Hf-Ru-Ir-Ga compound HfRuIrGa (F-43m) by LDA => ΔE_f -0.76 eV/atom
Be2Zn2TeSe3 (Pm) by r²SCAN => total (electronic + ionic) dielectric constant 8.9
Ca-Ni-Zn-Al compound CaNiZnAl2 (I4mm) by r²SCAN => elastic stiffness c33 115.3 GPa, elastic stiffness c44 41.84 GPa, polycrystalline Poisson's ratio ν (Hill average) 0.305, longitudinal sound speed in the polycrystalline material 5.514 km/s, shear sound speed (polycrystalline) 2.919 km/s, Debye temperature from elastic constants 371.4 K
C2HgN2 (I-42d), 1 GPa by PET-OMAD-S+D3(BJ) (machine-learned potential) => mean atomic volume 18.1 Å³ per atom [expt.: C2HgN2 (I-42d) at ambient pressure: volume 20.64 Å³/atom (diffraction)]
MgZn3S3Se (P3m1) by r²SCAN => min. optical phonon freq. at Γ (imag. as negative) 52.70 cm⁻¹, lattice thermal conductivity at 300 K, averaged over x, y and z 13.40 W/(m K), in-plane (⊥ c) lattice thermal conductivity at 300 K 14.97 W/(m K), lattice thermal conductivity κ_L along c at 300 K 10.26 W/(m K), average κ_L at 300 K (isotopically pure) 13.94 W/(m K)
molybdenum nitride (MoN) (I4/mmm), fixed CrN cell by PBEsol+SOC => electronic density of states near the Fermi level (within about 0.4 eV) 0.598 states/eV per atom
Ta-W-Mo compound TaWMo (Amm2) by HSE12 => electronic density of states near the Fermi level (within about 0.2 eV) 0.369 states/eV per atom
Ag2La2Ba2SeS5 (Cm) by PBEsol => min. optical phonon freq. at Γ (imag. as negative) 20.77 cm⁻¹
Li4Te3S (P1) by B1WC => computed VBM–CBM gap 1.37 eV
indium bismuth selenide (InBiSe2) (R3m) by PBEsol => elastic stiffness c44 16.48 GPa, polycrystalline Poisson's ratio ν (Hill average) 0.312, longitudinal sound speed in the polycrystalline material 2.817 km/s, shear sound speed (polycrystalline) 1.473 km/s, Debye temperature from elastic constants 161.1 K
scandium hafnium nitride (ScHfN2) (R-3m) by RPA@r²SCAN => ΔE_f -1.98 eV/atom
titanium sulfide (Ti2S) (P6_3/mmc), fixed Ti2Se cell by PBEsol => min. optical phonon freq. at Γ (imag. as negative) 100.7 cm⁻¹